With r²SCAN, we obtain for Nb₄GeC₃ [P4̄3m] a Poisson's ratio (Hill average) of 0.458.

Calculations on Sb2Al3P2As3 [R3m] with r²SCAN (remark: doubtful: it includes the strain energy of another functional's geometry) yield a formation energy of -0.17 eV per atom.

Calculations on SnGeS₂ [P4/mmm] with LDA yield a volume of 20.9 Å³ per atom.

Calculations on rutile-type tungsten(IV) oxide with LDA (remark: doubtful) yield a density of states within about 0.2 eV of the Fermi level of 0.298 states/eV per atom.

Calculations on SnSi3Ge4 [P-4m2] with GFN1-xTB (tight binding) yield a volume of 24.2 Å³ per atom.

With PBE0@PBE, we obtain for In2O3 [Pbcn] a calculated smallest direct gap of 3.121 eV. As measured, In2O3 (Ia-3) has a band gap of 2.6 eV.

With WC, we obtain for PtAg6CuAl8 [Pmmm] (on the lattice of PtNi6CuAl8) a density of states within about 0.4 eV of the Fermi level of 0.171 states/eV per atom.

With rVV10+U, we obtain for Pb₂HfTiO₆ [Pmm2] (remark: without LO-TO splitting) a highest zone-center phonon of 697 cm⁻¹.

With revPBE, we obtain for Mg₃Cu₃S₅Se [P3m1] (remark: doubtful: it includes the strain energy of another functional's geometry) a formation energy of -0.64 eV per atom.

With PBEsol, we obtain for VTi₂GeSi₅ [I4mm] a density of states within about 0.2 eV of the Fermi level of 0.676 states/eV per atom.

Calculations on CdAs [Pbca] with PBE yield a lattice constant a of 6.106 Å, a lattice constant b of 7.939 Å, a lattice constant c of 8.170 Å, a density of 6.284 g/cm³, a mean distance to the nearest neighbour of 2.577 Å and a shortest distance from Cd to another atom of 2.677 Å. As measured, it has a = 5.993, b = 7.819, c = 8.011 Å (powder, X-ray diffraction, on the paper's own axes) and a density of 6.63 g/cm³ (orthorhombic).

Calculations on RuAg [P-6m2] with SCAN yield a magnetic moment of 0.62 μB per atom.